cubic KSrNi2H6 [Fm-3m] was studied in r²SCAN, where its width of the clear window above the lowest plasmon equals 0.00 eV, its width of the hyperbolic range of photon energy equals 0.00 eV, its chroma C* equals 28, its lightness L* equals 78, its redness a* equals -10 and its yellowness b* equals 27.
cubic Y3MgC [Pm-3m] was studied in r²SCAN, where its volume equals 24.9 Å³/atom.
monoclinic Cs4Te3S3 [P2_1] was studied in r2SCAN+rVV10, where its density equals 4.43 g/cm³, its energy above competing phases equals 11 meV/atom and its cohesive energy equals 2.99 eV/atom.
Within r2SCAN+rVV10, rhombohedral Rb3TlRe4Te10 [R3] is found to have a volume of 35.7 Å³/atom.
orthorhombic Ag2PdPtS4 [Pbam] was studied in r²SCAN, where its formation energy equals -0.31 eV/atom.
The (211) surface of LiNbGa2 [P4/mmm] was studied in r²SCAN, where its surface energy equals 1.59 J/m2.
Within r²SCAN, the (100) tetragonal HgGa2SiAs4 surface [I-4] is found to have a surface energy of 0.56 J/m2.
orthorhombic Cs2CdSn [Cmcm] was studied in r2SCAN+rVV10, where its magnetic moment equals 0.00 μB/atom.
Ti3Fe2Ru [P-3m1] was studied in r²SCAN, where its magnetic moment equals 0.00 μB/atom.
orthorhombic FeOF (iron oxyfluoride) [Pmn2_1] (temperature: 300, grain: 50) was studied in Boltzmann equation in r2SCAN+U (remark: without scattering by spins), where its mean lattice thermal conductivity at 300 K by the Boltzmann equation in r2SCAN+U equals 7.38 W/(m K), its lattice thermal conductivity in its worst direction at 300 K by the Boltzmann equation in r2SCAN+U equals 5.63 W/(m K), its ratio of the best direction's lattice thermal conductivity to the worst's at 300 K by the Boltzmann equation in r2SCAN+U equals 1.71 and its mean lattice thermal conductivity in r2SCAN+U at 300 K in grains of 50 nm equals 5.3 W/(m K).
SnSe [R3m] was studied in HSE06 (remark: without spin-orbit coupling), where its calculated band gap equals 0.19 eV. In the lab, SnSe (orthorhombic, Pnma) shows a band gap of 0.9 eV.
tetragonal HfTiSi2Te2 [P4mm] (spin-orbit: if heavy) was studied in the bands' velocities (r2SCAN, with PBEsol's spin-orbit correction), where its plasma energy in r2SCAN, with any correction for spin-orbit coupling equals 3.07 eV.
orthorhombic Al2Si2O7 [Pmn2_1] was studied in HSE06, where its calculated least direct gap equals 6.80 eV, its density equals 2.21 g/cm³ and its energy above competing phases equals 72 meV/atom. As measured, Al2Si2O7 (metakaolinite) has a density of 2.6 g/cm³ (298 K).
orthorhombic SbAsS3 [Cmc2_1] was studied in rev-vdW-DF2, where its density equals 4.05 g/cm³ and its energy above competing phases equals 93 meV/atom. Measurements on SbAsS3 (getchellite, P21/c) find a density of 3.92 g/cm³.
Within r2SCAN+rVV10, tetragonal Ga2SiTe [I-42d] is found to have a volume of 25.5 Å³/atom.
The (001) surface of Sn3S4 [C2/m] was studied in r2SCAN+rVV10, where its ionization potential equals 5.37 eV.
Within r²SCAN, monoclinic Si7As5 [P2/m] is found to have a volume of 23.9 Å³/atom.
α-pentatantalum trisilicide was studied in r²SCAN, where its volume equals 15.8 Å³/atom. Experiment gives it a volume of 15.76 Å³/atom (diffraction).
Within Meep, on r2SCAN+rVV10 with the gap of HSE06, monoclinic Sn3TeS6 [C2] is found to have a wire-grid extinction ratio at 193 nm of 29.2 dB and a wire-grid transmittance at 193 nm of 28 %.
Within r2SCAN+rVV10, orthorhombic Cs2GeCl2F2 [Pnma] is found to have a formation energy of -2.31 eV/atom.
Within Boltzmann equation in PET-MAD, on a structure that the potential relaxed and DFT didn't, rhombohedral Ag3Au3Ta2Te8 [R3m] (temperature: 300) is found to have a share of the lattice thermal conductivity that is tunnelling between modes at 300 K by the Boltzmann equation in a learned potential of 11.76 %, a share of the heat-carrying phonons' scattering that is by four-phonon collisions at 300 K by the Boltzmann equation in a learned potential of 35.7 %, a free path beyond which half of the heat is carried at 300 K by the Boltzmann equation in a learned potential of 35.1 nm, a lattice thermal conductivity along a at 300 K by the Boltzmann equation in a learned potential of 0.65 W/(m K), a lattice thermal conductivity along b at 300 K by the Boltzmann equation in a learned potential of 0.65 W/(m K) and a lattice thermal conductivity along c at 300 K by the Boltzmann equation in a learned potential of 0.69 W/(m K).
Within rev-vdW-DF2, trigonal BaPbBiAsF4 [P3m1] is found to have a magnetic moment of 0.00 μB/atom.
Within r²SCAN, rhombohedral ZnGa4As4S [R3m] is found to have a formation energy of -0.54 eV/atom.
rhombohedral InNbO3 [R3m] was studied in DD-r2SCANH with spin-orbit coupling, where its excess of the least direct gap over the band gap by DD-r2SCANH equals 0.25 eV.
4H-silicon [P6_3/mmc] was studied in r2SCAN, quasi-harmonic to first order, where its thermal expansion along c at 300 K by r2SCAN equals 2.9 10⁻⁶/K. In experiments on Si (diamond, Fd-3m), the linear thermal expansion coefficient is 2.59 10⁻⁶/K (300 K).
Within r²SCAN, rhombohedral Zr3Nb2MoC6 [R3m] is found to have a logarithmic mean energy of the phonons that couple in r2SCAN of 34.0 meV, a London penetration depth without defects in r2SCAN of 117 nm, a coherence length without defects in r2SCAN of 27 nm, a spread of the superconducting gap over the Fermi surface in r2SCAN of 40 % and a product of λ and the phonons' mean square energy in r2SCAN of 1468 meV².
Within r2SCAN+rVV10, tetragonal AgScS2 [I4_1md] is found to have a magnetic moment of 0.00 μB/atom.
Within r2SCAN+rVV10, NaGaGeSi2As2 [R3m] is found to have a density of 3.82 g/cm³ and a cohesive energy of 3.66 eV/atom.
Within r2SCAN+rVV10, hexagonal MgSb2Se2S2 [P6_3mc] is found to have a magnetic moment of 0.00 μB/atom.
rhombohedral Sn2TeI2 [R-3m] was studied in DD-RSH-CAM with spin-orbit coupling, where its calculated band gap equals 1.08 eV.
Within r²SCAN, the (2-1-13) rhombohedral Zr8Re surface [R-3] is found to have a work function of 4.08 eV.
Within r²SCAN, cubic Ta5Ru3 [Im-3m] is found to have a shear modulus of 92 GPa and a Young's modulus of 246 GPa.